Computed values

Formula & Symmetry & Case & Method & Remark & Result & experiment \\
\hline
Ru6Ir & P-3m1 & (10-10) in-plane biaxial strain of +1.6% & PBEsol & - & atomic volume 13.7 Å^3/atom & - \\
ordered NbReSe3.5Te0.5 & Pm & (001) in-plane biaxial strain of +1.5% & PBE+D3(BJ) & - & calculated band gap Eg 0.00 eV & - \\
NaLi2H3 & P-3m1 & uniaxial [11-20] strain of +2% & PBEsol & - & εs 13.1 & - \\
Al2B3N4P & Cm & at a pressure of 4.5 GPa & rev-vdW-DF2 & - & maximum first-shell B–neighbour separation r_max 1.404 Å; relative volume change -5.900 % & - \\
Co2Ir & I4/mmm & - & PBE & not the ground state & atomic volume 12.2 Å^3/atom & - \\
PbTe & P63/mmc & - & B3LYP & - & calculated smallest direct gap 1.986 eV & PbTe (rocksalt, Fm-3m): smallest direct gap = 0.32 eV (300 K, direct) \\
CuSnF6 & R-3 & - & r²SCAN & - & density of states N(E) averaged over approximately EF ± 0.2 eV 0.534 states/eV per atom; spin polarization near EF -100 %; max. atomic spin moment ms 0.813 μ_B & - \\
AlB2-type HfB2 & P6/mmm & at a pressure of 12 GPa & MS2 & - & atomic volume 9.4 Å^3/atom & HfB2 (P6/mmm) at ambient pressure: volume = 9.90 Å³/atom (diffraction) \\
Li3VO4 & Pnma & - & PBEsol & - & atomic volume 10.8 Å^3/atom & Li3VO4 (Pmn21): volume = 10.65 Å³/atom (diffraction) \\
WRuN2 & P63/mmc & - & PET-MAD-S 1.6 (machine-learned potential) & - & atomic volume 10.0 Å^3/atom & - \\
HfZr2Ni3 & Amm2 & uniaxial [100] strain of +2.4% & PBE & - & a 12.51 Å; b-axis lattice constant 3.248 Å; lattice parameter c 9.860 Å; density 8.907 g/cm^3; mean NN distance 2.673 Å; shortest center-to-vertex distance in the Zr coordination polyhedron 2.691 Å & - \\
BP & P63/mmc & - & LDA & - & atomic volume 15.3 Å^3/atom & BP (F-43m): volume = 11.68 Å³/atom (diffraction) \\
LaScO3 & P3m1 & - & WC & - & atomic volume 13.6 Å^3/atom & LaScO3 (Pnma): volume = 13.31 Å³/atom (diffraction) \\
TaSbO5 & C2/m & - & SevenNet-l3i5 (machine-learned potential) & - & atomic volume 14.1 Å^3/atom & - \\
GeSiCSn & Pmm2 & at a pressure of 1.5 GPa & PBEsol & - & a 3.220 Å; b-axis lattice constant 3.951 Å; lattice parameter c 5.516 Å; density 5.477 g/cm^3; mean NN distance 2.102 Å; shortest center-to-vertex distance in the C coordination polyhedron 1.895 Å & - \\
ordered Sn0.5Si0.5O2 & Cmmm & uniaxial [001] strain of -1% & PBE & - & atomic volume 10.2 Å^3/atom & - \\
ordered SnS0.25Se0.75 & Pmmm & - & r2SCAN+rVV10 & - & atomic volume 26.2 Å^3/atom & - \\
fct CoPt & - & AFM, alternating (100) planes & rSCAN & - & calculated band gap Eg 0.00 eV & CoPt (phase not stated): band gap = 0 eV (metallic, no gap) \\
PbCdS2 & P4/mmm & - & rVV10 & - & density 6.534 g/cm^3; mean NN distance 2.898 Å; a 4.102 Å; lattice parameter c 5.796 Å; ⟨dNN⟩ (Pb site, 6-fold coordination) 2.900 Å & - \\
ordered GeS0.2Te0.8 & Cm & (001) in-plane biaxial strain of +2.4% & HSE06@PBE & - & calculated smallest direct gap 1.019 eV & - \\
ordered Hf0.5Zr0.5S2 & P21/m & - & PBEsol & - & ⟨dNN⟩ (Zr site, 7-fold coordination) 2.611 Å & - \\
ordered Sn0.2Si0.3Ge0.5 & I-4m2 & (100) in-plane biaxial strain of -1.5% & WC & - & atomic volume 24.0 Å^3/atom & - \\
InGaAlSb3 & P3m1 & - & PET-MAD-S 1.6 (machine-learned potential) & - & bulk modulus B 46 GPa & - \\
CsTlI3 & Pm-3m & - & SevenNet-0 (machine-learned potential) & - & formation enthalpy -1.01 eV per atom & - \\
In2GaNAs2 & Imm2 & - & r²SCAN & - & density of states N(E) averaged over approximately EF ± 0.2 eV 0.038 states/eV per atom & - \\
In2Si2O7 & C2/m & (001) in-plane biaxial strain of -2% & PET-MAD-S 1.6 (machine-learned potential) & - & atomic volume 11.8 Å^3/atom & unstrained In2Si2O7 (C2/m): volume = 11.89 Å³/atom (300 K, diffraction) \\
CrFeAs & P-62m & - & r²SCAN & not the ground state; doubtful: it includes the strain energy of another functional's geometry & formation enthalpy -0.01 eV per atom & - \\
ordered MoS0.5Se1.5 & - & two-dimensional crystal & Stillinger-Weber (force field) & without LO-TO splitting & ω_max(Γ) 468 cm-1 & - \\
SrHfTa2O8 & Cm & (001) in-plane biaxial strain of -0.75% & PBE & - & calculated smallest direct gap 3.578 eV & - \\
RbO & F-43m & - & r²SCAN & - & density of states N(E) averaged over approximately EF ± 0.2 eV 4.881 states/eV per atom; average band velocity magnitude at EF 0.612 10⁵ m/s; energy difference ΔE with respect to the P-62m phase 849.9 meV atom⁻¹ & - \\
MgZrBi2 & R-3m & +1% uniaxial strain along [0001], other dimensions held & r²SCAN & - & density of states N(E) averaged over approximately EF ± 0.2 eV 0.350 states/eV per atom; average band velocity magnitude at EF 5.195 10⁵ m/s & - \\
TiMo3CN3 & P3m1 & (0001) in-plane biaxial strain of +1.6% & r²SCAN & - & density of states N(E) averaged over approximately EF ± 0.2 eV 0.337 states/eV per atom; E(ε) − E(0) 10.94 meV atom⁻¹; ⟨σ∥⟩ (tension positive) 10.69 GPa & - \\